Calculated properties

GeMo3C3Sn (P3m1) was studied in PBE, where its formation energy from the elements equals 0.54 eV per atom.

Sn2WSiO8 (R3m) was studied in r2SCAN, where its formation energy from the elements equals -1.92 eV per atom.

Within PBEsol, GaAlAsBi (I212121) is found to have a formation energy from the elements of -0.12 eV per atom.

the gold tin sulfide Au2SnS3 (Imm2, No. 44) was studied in PET-MAD-S 1.6 (machine-learned potential), where its formation energy from the elements equals -0.13 eV per atom.

ZrSi5N8 (I-4) was studied in PBE (remark: doubtful: it includes the strain energy of another functional's geometry), where its formation energy from the elements equals -0.95 eV per atom.

HgCd2S2Se (Imm2, No. 44) was studied in SevenNet-0+D3(BJ) (machine-learned potential), where its formation energy from the elements equals -0.49 eV per atom.

the silver indium chloride AgInCl4 (C2/m, No. 12) was studied in LDA (remark: doubtful: it includes the strain energy of another functional's geometry), where its formation energy from the elements equals -1.02 eV per atom.

CuGeAs (F-43m, No. 216) was studied in LDA, where its formation energy from the elements equals 0.09 eV per atom.

Experiment gives CsPbI3 (Pnma) a formation enthalpy of -538.9 kJ/mol (solution calorimetry in DMSO). cubic perovskite CsPbI3 was studied in PBEsol+D3(BJ), where its formation energy from the elements equals -1.44 eV per atom.

Sr2HfSnO6 (P4/mbm) was studied in PBE (remark: doubtful: it includes the strain energy of another functional's geometry), where its formation energy from the elements equals -2.76 eV per atom.

ordered In0.625Ga0.375S (P3m1, No. 156) was studied in rev-vdW-DF2, where its formation energy from the elements equals -0.62 eV per atom.

intermetallic NiInSn (F-43m, No. 216) was studied in PBEsol, where its formation energy from the elements equals -0.23 eV per atom.